Computed values

Compound	Space group	System	observed	Method	Result
gold difluoride	Cmce, no. 64	-	-	rVV10	lattice constant a 6.008 Å; lattice constant b 6.014 Å; lattice constant c 5.231 Å; density 8.258 g/cm³; mean distance to the nearest neighbour 2.130 Å; mean distance from F to its 2 nearest neighbours 2.130 Å
Ga5AlN3As3	P31m	-	-	r²SCAN	lattice constant a 6.177 Å; lattice constant c 5.994 Å
BiGa3Pt4Sr2	C222, no. 21	-	-	r²SCAN	lattice constant a 6.377 Å; lattice constant b 6.385 Å; lattice constant c 10.38 Å
FeCo2Ga	Fm-3m	Pb substituting for Ga, 1 in 8	-	GGA-PBEsol	lattice constant a 5.688 Å; mean distance from the doped site to its 8 nearest neighbours 2.553 Å; change in volume per atom 2.736 %
Al2Ga5N7	Imm2, no. 44	substitutional oxygen on the nitrogen site (site 2 of 4), 7.14% O	-	r²SCAN	lattice constant a 3.166 Å; lattice constant b 22.18 Å; lattice constant c 4.483 Å; mean distance from the doped site to its 4 nearest neighbours 2.004 Å; change in volume per atom 1.274 %
YCo2In	Pmma	Cd substituting for In, 1 in 8	-	r²SCAN	lattice constant a 4.975 Å; lattice constant b 4.003 Å; lattice constant c 7.277 Å; mean distance from the doped site to its 4 nearest neighbours 2.842 Å; change in volume per atom -0.157 %
BaCu2HfSe4	I222, no. 23	-	-	HSE	lattice constant a 6.480 Å; lattice constant b 7.895 Å; lattice constant c 8.603 Å; density 5.726 g/cm³; mean distance to the nearest neighbour 2.486 Å; shortest distance between two atoms 2.320 Å
GaAl5As4Sb2	P2	-	-	r²SCAN	lattice constant a 5.843 Å; lattice constant b 5.845 Å; lattice constant c 9.224 Å
Au2Sn2Zn3	P63/mmc, no. 194	substitutional copper on the gold site (11-fold site), 1 in 12	-	r²SCAN	lattice constant a 4.466 Å; lattice constant c 15.87 Å; mean distance from the doped site to its 11 nearest neighbours 2.702 Å; change in volume per atom -1.125 %
Ba2Au3Zn4Al	P-4m2	-	-	r²SCAN	lattice constant a 4.509 Å; lattice constant c 11.08 Å
Cu3FS3Te	R3m, no. 160	-	-	r²SCAN	lattice constant a 7.176 Å; lattice constant c 9.947 Å
ordered W0.75Mo0.25N	Pmn21, no. 31	-	-	r²SCAN	lattice constant a 5.749 Å; lattice constant b 5.718 Å; lattice constant c 4.945 Å; density 14.37 g/cm³; mean distance to the nearest neighbour 2.168 Å; shortest distance between two atoms 2.157 Å
Cd4Se3Te	R3m	-	-	r²SCAN	lattice constant a 4.413 Å; lattice constant c 43.22 Å
Hf2ZnN	R-3m	-	-	r²SCAN	lattice constant a 3.214 Å; lattice constant c 20.62 Å; density 11.78 g/cm³; mean distance to the nearest neighbour 2.396 Å; shortest distance between two atoms 2.239 Å
karrooite (magnesium dititanate)	-	substitutional silicon on the oxygen site (next to 2 Mg and 2 Ti), 1 in 30	-	HSE	lattice constant a 3.742 Å; lattice constant b 9.739 Å; lattice constant c 10.29 Å; mean distance from the doped site to its 4 nearest neighbours 2.493 Å; change in volume per atom 3.986 %
NaAuS2O8	P21/c	-	a = 4.691, b = 8.459 Å (single crystal, single-crystal structure determination in P21/n, on the paper's own axes)	r²SCAN	lattice constant a 4.712 Å; lattice constant b 8.400 Å; lattice constant c 9.158 Å
CoP2Ru	P21/m, no. 11	-	-	r²SCAN	lattice constant a 5.194 Å; lattice constant b 3.329 Å; lattice constant c 5.798 Å
Fe4Mn2Ni5Pd	P2/m, no. 10	-	-	GGA-PBEsol	lattice constant a 5.012 Å; lattice constant b 3.568 Å; lattice constant c 7.931 Å
CrFe4Ir	F-43m, no. 216	-	-	r²SCAN	lattice constant a 6.770 Å
wurtzite InAs	P63mc	Mg substituting for In, 1 in 24	-	r²SCAN	lattice constant a 4.303 Å; lattice constant c 7.078 Å; mean distance from the doped site to its 4 nearest neighbours 2.601 Å; change in volume per atom -0.331 %
CdZn7S6Te2	Cm	-	-	r²SCAN	lattice constant a 13.72 Å; lattice constant b 7.983 Å; lattice constant c 6.532 Å
GeMo4Si2V	C2/c, no. 15	substitutional aluminum on the germanium site, 1 in 4	-	r²SCAN	lattice constant a 10.84 Å; lattice constant b 9.695 Å; lattice constant c 4.840 Å; mean distance from the doped site to its 10 nearest neighbours 2.614 Å; change in volume per atom 0.013 %
Ba2HfTe4	P21/m, no. 11	-	-	r²SCAN	lattice constant a 7.902 Å; lattice constant b 7.836 Å; lattice constant c 9.737 Å
BiCrF6	R-3, no. 148	-	-	r²SCAN	lattice constant a 5.267 Å; lattice constant c 14.63 Å